| crystal | space group | case | functional | remark | result | measured |
|---|---|---|---|---|---|---|
| CuPt-ordered In₀.₅Ga₀.₅As | - | point defect V_{In}⁰, 28-atom cell | PBE+D3(BJ) | doubtful: the moment doesn't fit the electron count, so bands are partly filled on this k-mesh | M_tot per cell 0.780 Bohr magnetons; maximum local spin moment 0.434 Bohr magnetons | - |
| AuIn₂ | P4/nmm, No. 129 | - | PET-OMat-S (machine-learned potential) | doubtful: it relaxed to a cell whose proportions differ from the given one's by over 8% | mean atomic volume 24.1 Å3/atom | AuIn2 (Fm-3m): volume = 22.91 Å³/atom (diffraction) |
| (1 0 0)-oriented ThCr2Si2-type BaPd₂As₂ surface | - | 8.9 Å film | PET-OMAD-S (machine-learned potential) | - | γ_surf 0.69 J m-2 | - |
| α-TiBr₃ | - | two-dimensional structure, 1 layer | PBE+D3(BJ) | - | electron work function 4.95 eV | - |
| TiSn₂Se₆ | - | point defect I_{Se} (next to 3 Sn) in a sheet, 1 in 18 | GGA-PBEsol | - | lattice parameter a 3.687 Å; b 19.86 Å; out-of-plane distance between the outermost atoms 3.638 Å; avg. dopant–NN distance (3 neighbors) 3.115 Å; areal strain based on area per atom 1.627 % | - |
| MnNbBr₆ | P-31m, No. 162 | point defect S_{Br}, 16.7% S | r2SCAN+rVV10 | - | DOS within ~0.4 eV of EF 0.066 states/eV per atom; spin polarization near the Fermi level 23.92 %; M_tot per cell 5 Bohr magnetons; maximum local spin moment 4.388 Bohr magnetons | - |
| ordered PbSe₀.₅Te₀.₅ | Pmc2₁, No. 26 | - | GGA-PBEsol | - | lattice parameter a 4.336 Å; b 7.529 Å; c lattice constant 7.833 Å; density 8.064 g/cc; mean distance to the closest neighbouring atom 2.996 Å; min. internuclear distance 2.943 Å | - |
| cassiterite (SnO₂) | - | (0 0 1)-oriented surface, 8.0 Å film | PBEsol+D3 | doubtful: it includes the strain energy of another functional's geometry | γ_surf 2.28 J m-2 | - |